{"formula": "Ti3HfP4", "sg": "P3m1", "xc": "r²SCAN", "density ρ [g/cm³]": 5.74, "energy relative to the most stable decomposition products [meV per atom]": 7, "cohesive energy (E_coh) [eV per atom]": 5.58, "electronic density of states at the Fermi level N(EF) [per eV per atom]": 0.37}
{"formula": "Zn7Ba3O10", "sg": "Pnnm", "xc": "r²SCAN", "E_f [eV per atom]": -1.97}
{"formula": "Sc9Lu4Si2S11", "sg": "P-1", "xc": "r²SCAN", "E_f [eV per atom]": -1.93}
{"formula": "GeWO4", "sg": "Cmmm", "xc": "r2SCANh", "calculated band gap [eV]": 0.92}
{"formula": "Ba5Bi3", "sg": "P63/mcm", "xc": "r2SCAN+rVV10", "shear modulus [GPa]": 16, "E [GPa]": 40}
{"formula": "NaLiZn4In2Te8", "sg": "P-4", "xc": "HSE06", "E_f [eV per atom]": -0.66}
{"formula": "CaGeN2", "sg": "R-3m", "xc": "r2SCAN+rVV10", "bulk elastic modulus [GPa]": 181}
{"formula": "TaMn3O8", "sg": "Cmmm", "xc": "HSE06", "net magnetization [Bohr magnetons per atom]": 0.00}
{"formula": "Ni3Y4PbO14", "sg": "R-3m", "xc": "r2SCAN+U", "shear modulus [GPa]": 103, "E [GPa]": 262}
{"formula": "TeSe", "sg": "P4/nmm", "xc": "r2SCAN+rVV10, from the optical spectrum", "intraband plasma frequency [eV]": 6.46}
{"formula": "PtTe", "sg": "R-3m", "xc": "r2SCAN+D4", "volume per atom [Å³/atom]": 23.0, "observed": "volume 22.65 Å³/atom (diffraction)"}
{"formula": "Sr2Mn2OSe2F2", "sg": "I4/mmm", "case": "(107) surface", "xc": "r²SCAN", "γ_surf [J m⁻²]": 0.74}